Computed values

[HSE06+D3] orthorhombic carbon disulphide (CS2) [Cmce], external pressure of 1 GPa: computed Eg = 3.86 eV
[GW (G₀W₀@PBEsol)] layered hexagonal MgMoN2: computed Eg = 1.31 eV
[OFR2] tetragonal CuHfRhZn [I-4m2], in the unit cell of HfRhPtZn: computed Eg = 0.00 eV
[HSE] tetragonal O7SiSr3Ti [I4mm]: computed Eg = 3.21 eV
[HSE] monoclinic ordered GaP0.6As0.4 [C2], strained +2.25% in shear between [010] and [001]: computed Eg = 1.94 eV; vs experiment: unstrained GaP0.6As0.4 (alloy, F-43m): band gap = 2.1 eV (300 K)
[GGA-PBEsol] rhombohedral CuF6Rb [R-3], in the unit cell of CsCuF6 (remark: doubtful: two programs disagree under PBEsol): computed Eg = 0.78 eV
[r²SCAN] cubic Co8Fe4Ga3Si [Pm-3m]: computed Eg = 0.00 eV
[HSE] orthorhombic Cd5Hg6Se4Te8Zn [Fmm2], strained +2.4% in shear between [100] and [010]: computed Eg = 0.48 eV
[HSE] CdAc2O4 [I4/mmm], on the lattice of MgAc2O4: computed Eg = 0.00 eV
[GGA-PBEsol] orthorhombic Ag2CdSe4Si [Pmn21]: computed Eg = 0.38 eV
[MS-B86bl] Ti2Rh2Co2ZnAl [P-4m2], P-4m2 order with 33% unlike pairs: computed Eg = 0.00 eV
[r2SCAN0] Ag5Se2Cl [C2/m]: computed Eg = 2.69 eV
[HISS] tetragonal Pt4W [I4/m]: computed Eg = 0.00 eV
[rMS-RPBEl] rhombohedral CdF6Ni [R-3], -2% [0001] uniaxial strain: computed Eg = 2.13 eV
[N12] trigonal ordered Si0.5Ge0.125Sn0.375 [P3m1], under biaxial strain of +0.8% in the (0001) plane: computed Eg = 0.00 eV
[r2SCAN+D3(BJ)] C6H11NO2 [Pna21], at 8 GPa: computed Eg = 5.00 eV
[GGA-PBEsol] Fe7Pt2Co5 [P4/mmm], at 6 GPa: computed Eg = 0.00 eV
[evGW@r2SCAN] trigonal O6Te2Zr [P-3m1]: computed Eg = 5.80 eV
[HSE03] orthorhombic Al4Mo2NbPt2 [C222], external pressure of 4 GPa: computed Eg = 0.00 eV
[MGGAC] Pb3Sn2HgS6 [C2/m]: computed Eg = 0.31 eV
[HSE] trigonal Al4As2NP [P3m1], external pressure of 2 GPa: computed Eg = 0.60 eV
[GGA-PBEsol] tetragonal Ca2O8STe [P-4m2]: computed Eg = 3.09 eV
[HSE] tetragonal Fe3MnNi12 [P4/mmm], +1% [110] uniaxial strain: computed Eg = 0.00 eV
[HSE] triclinic Cd2HgSn2Te5 [P1]: computed Eg = 0.00 eV